First-principles data

crystal, space group, method, remark, result, measured
Sn2Pd3RhGd2, P-4m2, DFT-PBE, -, net magnetic moment 0.00 μB per atom, -
Zr2NiS4, Cm, DFT-HSE06, -, theoretical band gap 0.72 eV, -
ScZr3S6, C2/m, DFT-r2SCAN, -, formation energy -1.94 eV per atom, -
Al4IrRh2Ni, P4/mmm, DFT-r2SCAN, -, density 9.04 g/cm³; cohesive energy 5.61 eV/atom; states at Fermi level 0.299 per eV per atom, -
BiPbRbF6, I4mm, HSEsol, -, volume 17.2 Å³ per atom, -
Ba2InTaO6, Fm-3m, DFT-PBE, -, density 7.54 g/cm³; energy above competing phases -50 meV/atom; cohesive energy 5.96 eV/atom, -
FeCsBr2F, I4/mmm, DFT-r2SCAN, -, largest atomic moment 3.36 μB; magnetisation 0.00 T; lead of parallel spins over the best other order -1 meV per magnetic atom, -
Co5Y, P-3m1, DFT-r2SCAN, the magnetic order is undecided, largest atomic moment 2.00 μB; magnetisation 0.00 T; size of the spin polarisation at Fermi level 0.0 %; lead of parallel spins over the best other order -1 meV per magnetic atom, "Co5Y (CaCu5 type, P6/mmm): ordered moment = 1.74 μB (for Co, neutron diffraction), saturation magnetisation = 1.06 T (298 K, spontaneous polarisation Js)"
LuAgLi2Cl6, C2/m, DFT-r2SCAN, -, net magnetic moment 0.00 μB per atom, -
rubidium cadmium chloride, P4/mmm, r²SCAN+rVV10, -, formation energy -1.78 eV per atom, RbCdCl3 (Pnma): formation enthalpy = -1.775 eV per atom (by solution calorimetry)
S3F6O4, P1, r²SCAN+D4, -, volume 14.6 Å³ per atom, -
RbLiMoO4, P63, "an optimally tuned hybrid (PBE-based, with a spin-orbit correction)", -, "theoretical excess of the least direct gap over the band gap, by the optimally tuned hybrid 0.03 eV", -
MoFeBaRaO6, F-43m, r²SCAN+U, -, density 7.36 g/cm³; energy above competing phases 0 meV/atom, -
Mg7Nd, Fm-3m, DFT-PBE, 4f moments left out, largest atomic moment 0.47 μB; magnetisation 0.11 T; size of the spin polarisation at Fermi level 21 %; lead of parallel spins over the best other order 88 meV per magnetic atom, -
Cu5HgS4, C2, DFT-r2SCAN, -, density 6.20 g/cm³; cohesive energy 3.40 eV/atom; states at Fermi level 0.328 per eV per atom, -
SrCaMn2Ge2, P4mm, DFT-r2SCAN, -, spin polarisation of a current along its best direction 0.0 %; largest altermagnetic splitting 0.00 eV; mean altermagnetic splitting 0.000 eV; lead of the best altermagnetic order over the best other -1.2 meV per magnetic atom, -
Tl2CdPdF6, Fm-3m, DFT-r2SCAN, -, density 7.42 g/cm³; cohesive energy 3.41 eV/atom, -
PdBa2O2F2, I4/mmm, DFT-PBE, -, net magnetic moment 0.00 μB per atom, -
TiAl3ZnN5, R3m, DFT-HSE06, -, volume 10.2 Å³ per atom, -
TiIrPt2, P4/mmm, DFT-r2SCAN, -, volume 14.7 Å³ per atom, -
LiBa3Ru, P63/mmc, r²SCAN+rVV10, -, density 4.35 g/cm³; energy above competing phases 168 meV/atom; cohesive energy 2.83 eV/atom, -
Bi2Ca2Sr, Cmc2_1, r²SCANh, -, theoretical least direct gap 0.95 eV; density 5.40 g/cm³; energy above competing phases 32 meV/atom, -
W3TaSi8, P4/mmm, DFT-r2SCAN, -, net magnetic moment 0.00 μB per atom, -
Au4P2S6, P-1, DFT-PBE, -, density 5.05 g/cm³; energy above competing phases 27 meV/atom; cohesive energy 3.26 eV/atom, -